First-principles data

r²SCAN predicts that SrGaAl2Si (space group P-3m1) (uniaxial strain ∥ [1-100]: +1%) has an a of 4.193 Å, a unit-cell parameter c of 15.44 Å, a ρ of 3.410 g/cc, an average nearest-neighbor distance of 2.689 Å, a d_min(Al–first shell) of 2.550 Å and a longest Al–X distance (X = first-shell neighbor) of 2.967 Å.

HSE06@PBE gives In2SeS (space group P-6m2) a theoretical bandgap energy of 1.2 eV.

r²SCAN predicts that eta-Cu2In has an a of 4.417 Å, a unit-cell parameter c of 5.300 Å, a ρ of 8.972 g/cc and an average nearest-neighbor distance of 2.583 Å. In the lab, it shows a = 4.29 Å (NiAs type, room-temperature phase).

LDA predicts that GeSi5N8 (space group I-4) (remark: doubtful: it includes the strain energy of another functional's geometry) has a formation energy of -1.3 eV per atom.

PET-MAD-S 1.6 (machine-learned potential) gives GeSi5 (space group I-4m2) (under biaxial strain of -0.5% in the (110) plane) an average volume per atom of 20 Å³/atom.

LDA gives BaSrSnTiO6 (space group Pmm2) a K_0 of 165 GPa.

PBEsol gives MnCoS2 (space group R-3m) an average volume per atom of 13 Å³/atom.

r²SCAN gives cubic perovskite CsNbO3 an average volume per atom of 14 Å³/atom. Experiment gives CsNbO3 (P21/c) a volume of 18.67 Å³/atom (diffraction).

PW91 predicts that FeNi (space group P4/mmm) (in the FePt lattice) has a magnetic moment of 1.8 μB per atom. In experiments on unstrained Fe0.5Ni0.5 (alloy, Fm-3m), the saturation moment per atom is 1.65 μB (magnetisation).

PBE gives SnPN3 (space group Amm2) a theoretical smallest valence-to-conduction band gap at the same k-point of 1.541 eV.

PBEsol predicts that SbAl3N2P2 (space group Pm) (under 20 GPa pressure) has an electronic density of states near the Fermi level (within about 0.2 eV) of 0.139 states/eV per atom.

PBE gives beta-pyrochlore CsOs2O6 (uniaxial strain ∥ [001]: +3%) an average volume per atom of 15 Å³/atom.

HSE06@PBE gives HAlO2 (space group Pa-3) a theoretical bandgap energy of 7.4 eV.

LDA gives TaAl2 (space group P6/mmm) an average volume per atom of 16 Å³/atom.

PBEsol gives In4P2NSb (space group R3m) (under biaxial strain of -0.5% in the (0001) plane) an average volume per atom of 25 Å³/atom.

PET-OMat-S (machine-learned potential) gives LiCoO2 (space group P63mc) an average volume per atom of 8 Å³/atom. Experimentally, LiCoO2 (R-3m) has a volume of 8.06 Å³/atom (diffraction).

r²SCAN predicts that GaZn (space group P4/mmm) has a lowest q = 0 optical phonon frequency ν_opt (minus sign if imaginary) of 88.90 cm^-1.

PBEsol gives MnZnSe2 (space group Cm) a magnetic moment of 0.0 μB per atom.

LDA gives ilmenite-type MgGeO3 (space group R-3) (uniaxial strain ∥ [11-20]: +0.75%) an average volume per atom of 10 Å³/atom. When unstrained MgGeO3 (R-3) is measured, the volume is 9.67 Å³/atom (diffraction).

PET-OMAD-S (machine-learned potential) gives Au3Bi2 (space group P-3m1) (remark: doubtful: it relaxed to a cell whose proportions differ from the given one's by over 8%) an average volume per atom of 23 Å³/atom.

GFN1-xTB (tight binding) gives WMoSe4 (space group Pmmn) (+0.5% uniaxial strain along [010]) (remark: without LO-TO splitting) a maximum zone-center phonon frequency (no LO-TO splitting) of 305 cm^-1.

PBEsol gives In2PtBi2 (space group C2/c) (under biaxial strain of +1.2% in the (001) plane) (remark: doubtful) an electronic density of states near the Fermi level (within about 0.2 eV) of 0.492 states/eV per atom.

LDA gives Mn6PtNiN2 (space group P4/mmm) (under biaxial strain of -2.4% in the (001) plane) (remark: doubtful) an elastic strain energy of 28.98 meV/atom.

r²SCAN gives Hf3ZrN4 (space group C2/m) (uniaxial strain ∥ [010]: +3%) an electronic density of states near the Fermi level (within about 0.2 eV) of 0.305 states/eV per atom, an elastic strain energy of 11.36 meV/atom and a σ_uniaxial (tensile > 0) of 10.48 GPa.

LDA+U gives AuSbV2O7 (space group C2) (+3% (001) biaxial strain, out-of-plane dimension fixed) a theoretical bandgap energy of 2.1 eV.

WC predicts that double perovskite Cs2NaInF6 has a theoretical bandgap energy of 5.5 eV.

PBEsol gives GeSiO4 (space group Pmn21) an a of 2.785 Å, a b lattice parameter of 8.649 Å, a unit-cell parameter c of 4.301 Å, a ρ of 5.281 g/cc and an average nearest-neighbor distance of 1.814 Å.

MACE-MPA-0 (machine-learned potential) gives Cr2SeTe (space group Amm2) (under biaxial strain of -0.75% in the (100) plane) an elastic strain energy of 0.751 meV/atom and an average in-plane normal stress (+ tensile, − compressive) of -0.744 GPa.

r²SCAN gives MoPtNi (space group Imm2) a theoretical bandgap energy of 0.0 eV.

PBE+D3(BJ) predicts that orthorhombic SiS2 (under 8 GPa pressure) has an average volume per atom of 18 Å³/atom. When SiS2 (Ibam) at ambient pressure is measured, the volume is 24.96 Å³/atom (diffraction).

HSE06 gives Bi2Te2Se (space group R-3m) (-4.5% (0001) biaxial strain, out-of-plane dimension fixed) a theoretical bandgap energy of 0.3 eV. When unstrained Bi2Te2Se (tetradymite, rhombohedral, R-3m) is measured, the band gap is 0.26 eV (powder, 300 K, diffuse reflectance FT-IR).

PBE gives Ag2Na2Cl3Br (space group Pmm2) a hole conductivity effective mass (directional harmonic mean) of 1.983 m0.